AlIr$_2$O$_6$ (space group C2/m) by r2SCAN → modulus of elasticity in shear 120 GPa, Young modulus 312 GPa
RbSrGa(PO4)2 (space group C222) by a learned potential, on slabs that it relaxed and DFT didn't → mean surface energy γ of the equilibrium morphology (slabs relaxed by ML force field, not by DFT) 0.43 J m⁻², area fraction of the dominant facet family in the Wulff shape (MLIP-relaxed slabs, no DFT relaxation) 47 %, Wulff shape flatness (MLIP-relaxed slabs, no DFT relaxation) 1.07, Wulff shape elongation (MLIP-relaxed slabs, no DFT relaxation) 1.09, equilibrium morphology sphericity (slabs optimised by ML potential, not by DFT) 0.89
Ti$_9$W$_2$O$_{24}$ (space group C2) by r²SCAN+rVV10 → V/N 11.5 Å³/atom
LaBiMgTiO6 (space group R3) by r2SCAN → E$_{form}$ -2.91 eV atom⁻¹
HfSiSe (space group P4/nmm) by r2SCAN → V/N 19.2 Å³/atom [measured: volume = 18.27 Å³/atom (diffraction)]
CuAlSeS (space group I2$_1$2$_1$2$_1$), As$_{\mathrm{Se}}$ by the study of a defect (r²SCAN, against HSE06's band edges) → ΔE$_f$ of the defect at midgap under optimal growth conditions for its formation 0.69 eV
DyAgS$_2$ (space group R$\bar{3}$m), P$_{\mathrm{S}}$ by r²SCAN, against HSE06's band edges (remark: 4f levels left out) → dopant acceptor level above the VBM 1.19 eV, depth ΔE of the deepest defect level from the closer of E$_c$ and E$_v$ 1.19 eV
Sc$_5$InN$_5$ (space group P4/mmm) by r2SCAN → net magnetization 0.00 μB per atom
K$_2$CaSnCl$_6$ (space group P2$_1$/c) by HSE06 → calculated energy gap 4.62 eV
Ti2Re3Al (space group P63/mmc), (10-11) surface by r2SCAN → γ$_{surf}$ 2.75 J m⁻²
FeZrTe (space group F-43m), (110) surface, atoms: as cut by HSE06, as a correction to r²SCAN+rVV10 → ionization energy (HSE06) 4.06 eV, electron affinity χ calculated with HSE06 2.26 eV
RbIr$_4$Al$_3$Sn (space group P4/nmm) by r²SCAN+rVV10 → ρ$_{calc}$ 10.54 g/cc, energy of cohesion 5.82 eV atom⁻¹, density of states at the Fermi level 0.268 per eV per atom
Nd2Sc2SnSiO (space group C2/m) by r2SCAN → E$_{form}$ -1.56 eV atom⁻¹
Si$_3$P$_2$S$_3$ (space group Fm$\bar{3}$m) by r2SCAN → calculated E$_g$^dir 2.20 eV
NaLiCdTe2 (space group Cmc21) by HSE06 → calculated energy gap 2.13 eV
NbV$_3$O$_{10}$ (space group Pmn2$_1$) by HSE06 → calculated E$_g$^dir 3.35 eV
AgCr$_2$F$_7$ (space group P$\bar{1}$) by r2SCAN → modulus of elasticity in shear 28 GPa, Young modulus 75 GPa
RbGeOF (space group Pna2$_1$), Ga$_{\mathrm{Ge}}$ by derived from HSE06, and from the study of a defect (r²SCAN+rVV10, against HSE06's band edges) → depth of the dopant acceptor level from the nearest band edge 2.07 eV
In$_{15}$IrSi$_8$O$_{40}$ (space group P2) by r²SCANh → net magnetization 0.00 μB per atom
Cd$_4$Te$_3$Se (space group I$\bar{4}$2m), (110) slab by r2SCAN → γ$_{surf}$ 0.29 J m⁻²
La$_3$Te$_3$S (space group R3c) by r²SCAN+rVV10 → ρ$_{calc}$ 6.55 g/cc, signed distance to the hull of all other phases (positive above) 66 meV per atom, energy of cohesion 5.31 eV atom⁻¹, density of states at the Fermi level 0.54 per eV per atom
Y5Si3C (space group P63/mcm), (10-12) surface by r2SCAN → E$_{vac}$ − E$_F$ 3.29 eV
Cs2Au (space group P63/mmc), (0001) surface by r²SCAN+rVV10 → γ$_{surf}$ 0.13 J m⁻²
Mg$_2$ScSbN$_4$ (space group C2/c) by r²SCAN+rVV10 → net magnetization 0.00 μB per atom
Ba$_4$Zn$_5$As$_4$O$_3$ (space group Pmna), (610) slab by r2SCAN (remark: perhaps lowered by a distortion) → γ$_{surf}$ 0.70 J m⁻²
RbAlTe$_2$ (space group I4/mcm) by r²SCAN+rVV10 → compression modulus 23 GPa
Sr$_2$MgGeTe (space group P6$_3$/mmc) by r²SCAN+rVV10 → net magnetization 0.00 μB per atom
ZnGaAlSiN4 (space group Pc), start: r²SCAN by G0W0@r²SCAN → minimum direct gap from r²SCAN-based G₀W₀ 5.28 eV, r2SCAN-based G0W0 direct–fundamental gap difference 0.12 eV
Li$_2$CoO$_2$ (space group P$\bar{3}$m1) by r²SCAN+U+rVV10 → E$_{form}$ -1.70 eV atom⁻¹
Ga$_7$BN$_8$ (space group Cm) by r2SCAN → E$_{form}$ -0.61 eV atom⁻¹
La$_5$Au$_2$Bi$_3$Sb$_2$ (space group P$\bar{3}$m1) by r²SCAN+D4 → modulus of elasticity in shear 33 GPa, Young modulus 85 GPa
K12(AsO5)(AsO4)3 (space group P1) by r²SCAN+rVV10 → Young modulus 37 GPa